## TiTlCsBr₆ (P3m1)
PET-MAD-S 1.6 (machine-learned potential) results
formation energy: -1.61 eV/atom

## Pt4SiSn3 (Pm)
PET-MAD-S 1.6 (machine-learned potential) results
shear modulus (Hill average): 40.07 GPa
Young's modulus (Hill average): 109.0 GPa
Poisson's ratio (Hill average): 0.359
longitudinal speed of sound in a polycrystal: 3.734 km/s
transverse speed of sound in a polycrystal: 1.749 km/s
elastic Debye temperature: 221.8 K

## WRuO₅ (I4mm)
LAK results
density of states within about 0.2 eV of the Fermi level: 0.354 states/eV per atom
spin polarisation near the Fermi level: -35.00 %
largest spin moment on one atom: 1.199 μB

## TiPbSr₂O₆ (P4/mmm)
SevenNet-0 (machine-learned potential) results
elastic constant C44: 63.66 GPa
Poisson's ratio (Hill average): 0.259
longitudinal speed of sound in a polycrystal: 6.063 km/s
transverse speed of sound in a polycrystal: 3.460 km/s
elastic Debye temperature: 475.5 K

## Sn2PtS5Se (P3m1)
PET-MAD-S 1.6 (machine-learned potential) results
remark: doubtful: it includes the strain energy of another functional's geometry
formation energy: -0.47 eV/atom

## ZnMgO₂ (Pmc2₁)
rigid-ion Morse (force field) results
bulk modulus: 134 GPa

## GaInZn₂O₅ (P6₃/mmc)
RPBE results
calculated band gap: 1.58 eV
experiment: band gap 3.23 eV (powder, optical gap)

## NiPdPtCo (Cmmm), +1.5% [001] uniaxial strain, lateral dimensions fixed
DFT-PBE results
mean distance to the nearest neighbour: 2.572 Å
shortest distance from Pd to its first shell of neighbours: 2.582 Å
longest distance from Pd to its first shell of neighbours: 2.801 Å

## rocksalt strontium selenide
GW (G0W0 from LDA) results
calculated smallest direct gap: 4.046 eV
experiment: smallest direct gap 4.47 eV (single crystal, optical spectra)

## PbAu₂PAs (Amm2)
DFT-PBE results
density: 10.02 g/cm³
mean distance to the nearest neighbour: 2.477 Å
lattice constant a: 11.64 Å
lattice constant b: 3.414 Å
lattice constant c: 11.79 Å
mean distance from the As site to its 4 nearest neighbours: 2.405 Å

## ThGe2 (I41/amd), -2.25% biaxial strain in the (001) plane, other dimensions held
DFT-r2SCAN results
mean distance to the nearest neighbour: 2.681 Å
shortest distance from Ge to its first shell of neighbours: 2.468 Å
longest distance from Ge to its first shell of neighbours: 2.734 Å

## NbTaN₂ (P3m1)
optB88-vdW results
calculated band gap: 0.00 eV

## Li2MnN2 (P-3m1), +1.5% uniaxial strain along [1-100]
DFT-r2SCAN results
lowest optical phonon at the zone centre (negative if imaginary): 312.1 cm⁻¹

## tetragonal tungsten disilicide
DFT-PBEsol results
bulk modulus: 233 GPa
experiment: bulk modulus 222 GPa

## RhRu₃ (Pm3̄m)
DFT-PBEsol results
volume: 13.4 Å³/atom

## MgZn2Te3 (P3m1)
LDA (VWN) results
calculated band gap: 1.18 eV

## V2RuFe (P4/mmm), -1.6% biaxial strain in the (100) plane
LAK results
remark: doubtful
net magnetic moment: 0.26 μB/atom

## InGa2P2As (I-4m2)
DFT-PBE results
remark: doubtful: it includes the strain energy of another functional's geometry
formation energy: -0.31 eV/atom

## tungsten trioxide (Pm3̄m), (001) plane strained biaxially by +1.5%, remaining dimensions unchanged
DFT-PBEsol results
energy relative to the unstrained cell: 12.70 meV/atom
mean in-plane stress, positive in tension: 9.529 GPa

## Zr₂SnPb₃O₉ (Cmmm), 12 GPa
DFT-PBEsol results
hole mass (harmonic mean over directions): 0.551 m_e

## YIn3Ga2N6 (P3m1)
DFT-PBEsol results
density: 7.688 g/cm³
mean distance to the nearest neighbour: 2.264 Å
lattice constant a: 3.235 Å
lattice constant c: 15.65 Å
mean distance from the In site to its 6 nearest neighbours: 2.313 Å

## Mo3ReS8 (P-6m2)
GFN1-xTB (tight binding) results
remark: doubtful: it relaxed to a cell whose proportions differ from the given one's by over 8%
density of states within about 0.4 eV of the Fermi level: 0.209 states/eV per atom

## SiC (P-6m2), -1% uniaxial strain along [1-100]
LAK results
remark: doubtful
hole mass (harmonic mean over directions): 0.816 m_e
experiment: unstrained SiC (4H, P63mc): hole mass 1 m_e (300 K)

## Al₃TaTi₂ (Pmmm), (100) biaxial strain, ε = +3%
DFT-PBEsol results
lattice constant a: 2.770 Å
lattice constant b: 4.178 Å
lattice constant c: 8.649 Å
density: 5.934 g/cm³
mean distance to the nearest neighbour: 2.770 Å
shortest distance from Ta to its first shell of neighbours: 2.770 Å